DFT results

Al2 Co1 Ni2 Ti1 (space group Amm2), -1.6% [010] uniaxial strain
functional: r2SCAN meta-GGA
volume: 12.3 Å³ per atom

Ge1 O1 S3 Zr1 (space group Amm2)
functional: DFT-LDA
density of states within about 0.2 eV of the Fermi level: 0.263 states/eV per atom

Nb1 O5 W1 (space group Amm2)
functional: DFT (PBEsol)
volume: 13.5 Å³ per atom

CuAu-type In$_{0.5}$Ga$_{0.5}$As
functional: HSE06 hybrid DFT
theoretical band gap: 0.41 eV
measured: In0.5Ga0.5As (alloy): band gap = 0.8 eV (polycrystal, 100 K, direct, n = 5e16 to 2.5e18 cm-3, photoconductivity)

layered hexagonal ScN, -2% [0001] uniaxial strain
functional: revPBE+D3(BJ)-ATM
remark: without LO-TO splitting
highest zone-center phonon: 533 cm⁻¹
measured: ScN (Fm-3m): highest zone-centre phonon = 340.7 cm⁻¹ (film, spectroscopic ellipsometry)

ZnCdHfGeO6 (space group R3), +1.5% biaxial strain in the (0001) plane
functional: DFT (PBEsol)
theoretical band gap: 2.12 eV

Ag7 Au1 Bi1 In1 (space group Pm)
functional: LAK
formation energy: 0.04 eV per atom

TaGe2 (space group P6222), +2.25% biaxial strain in the (0001) plane
functional: DFT (PBEsol)
density of states within about 0.2 eV of the Fermi level: 0.368 states/eV per atom
energy relative to the unstrained cell: 16.88 meV/atom
mean in-plane stress, positive in tension: 7.304 GPa

Cu1 F2, atomically thin sheet
functional: HSEsol
magnetic moment: 0.33 μB per atom

O3 Sn1 Ti1 (space group Imma)
functional: MACE-MPA-0 (machine-learned potential)
lowest optical phonon at the zone centre (negative if imaginary): -171.1 cm⁻¹

Ag1 Fe1 O4 Ti1 (space group Imma)
functional: r2SCAN meta-GGA
magnetic moment: 0.00 μB per atom

CaBi2O6 (space group P42/mnm)
functional: MACE-MPA-0 (machine-learned potential)
lowest optical phonon at the zone centre (negative if imaginary): 62.10 cm⁻¹